Simulation summary

r2SCAN run on BaHfTi2O7 (Imma) finished: calculated band gap = 2.99 eV
GFN1-xTB (tight binding) run on ZrSe2 (P21/c) finished: mean atomic volume = 23.3 Å³ per atom
MACE-MPA-0+D3(BJ) (machine-learned potential) run on ordered Mg0.75Zn0.25O (Pm-3m, cubic) finished: mean atomic volume = 9.5 Å³ per atom
PBE run on scheelite-type silver pertechnetate finished: mean atomic volume = 14.6 Å³ per atom [experiment: volume = 13.84 Å³/atom (100 K, diffraction)]
PBE run on CoNi3Si4 (R3, rhombohedral) finished: mean atomic volume = 11.3 Å³ per atom
PBEsol run on ordered YGa0.5Al0.5O3 (P-6m2, hexagonal), at the lattice parameters of Sc2GaAlO6 finished: average nearest-neighbor distance = 1.909 Å, average Y-site bond length (6 nearest neighbors) = 2.164 Å
PBE run on InAlO3 (R32, rhombohedral), (10-10) biaxial strain, ε = -1% finished: calculated band gap = 2.66 eV
r2SCAN run on HfMoN2 (P-6), +2% uniaxial strain along [0001] finished: near-Fermi-level density of states (DOS, window half-width ≈ 0.4 eV) = 0.175 states/eV per atom
revPBE run on NaBaZrNbO6 (F-43m), on the lattice of NaSrZrNbO6 finished: calculated band gap = 2.47 eV
PET-OMat-S+D3(BJ) (machine-learned potential) run on ordered Zr0.5Ti0.5SSe, atomically thin sheet, +2% in-plane uniaxial strain perpendicular to the shortest lattice vector, other dimensions fixed finished: strain energy E_s = 3.131 meV/atom, σ_2D (uniaxial, tensile positive) = 1.338 N/m
PBE+D3(BJ) run on 1T-hafnium disulphide (P-3m1, trigonal), (0001) biaxial strain, ε = -1% finished: strain energy E_s = 2.815 meV/atom, average in-plane stress (tensile positive) = -1.764 GPa
PBEsol run on ordered Ge0.25Si0.75O2 (C2, monoclinic) finished: density ρ = 2.668 g cm⁻³, average nearest-neighbor distance = 1.633 Å, cell length a = 7.115 Å, lattice parameter b = 7.110 Å, c lattice constant = 7.011 Å, conventional unit cell angle β = 90.26 °
LDA run on Nd2CuO4 (I4/mmm), -0.75% uniaxial strain along [001] finished: average strain perpendicular to the loading direction = 0.136 %
HSE06 run on cubic SrF2 (Fm-3m), +1.5% biaxial strain in the (001) plane finished: calculated band gap = 8.61 eV
rSCAN run on SnGe (F-43m) finished: mean atomic volume = 28.9 Å³ per atom
vdW-DF-C09 run on TaMo3S8 (Imm2, orthorhombic), under uniaxial strain of -1% in the [010] direction finished: near-Fermi-level density of states (DOS, window half-width ≈ 0.4 eV) = 0.229 states/eV per atom
PBEsol run on Pd5NiTe6 (P-3m1) finished: near-Fermi-level density of states (DOS, window half-width ≈ 0.4 eV) = 0.581 states/eV per atom
r2SCAN run on Mn2Co2N (Cmmm, orthorhombic) finished: net magnetic moment μ = 1.65 μ_B/atom
LDA run on Ru2CoPtSi8 (R-3m, rhombohedral) finished: near-Fermi-level density of states (DOS, window half-width ≈ 0.4 eV) = 0.417 states/eV per atom
PBE run on silver aluminum oxide (P3m1, trigonal) finished: enthalpy of formation = -1.56 eV/atom
PET-MAD-S 1.6 (machine-learned potential) run on orthorhombic tridymite (silicon dioxide) (C222_1, orthorhombic), (001) biaxial strain, ε = +1% finished: strain energy E_s = 0.490 meV/atom, average in-plane stress (tensile positive) = 0.548 GPa
PBEsol run on ordered Ta0.5Nb0.5As0.5Sb0.5 (Imm2, orthorhombic), under 7.5 GPa finished: near-Fermi-level density of states (DOS, window half-width ≈ 0.2 eV) = 0.204 states/eV per atom
PET-OMAD-S (machine-learned potential) run on Al3PAs2 (P3m1, trigonal) finished: mean atomic volume = 22.0 Å³ per atom
PBE run on Ir2Pt2AlAs (P4mm) finished: enthalpy of formation = -0.23 eV/atom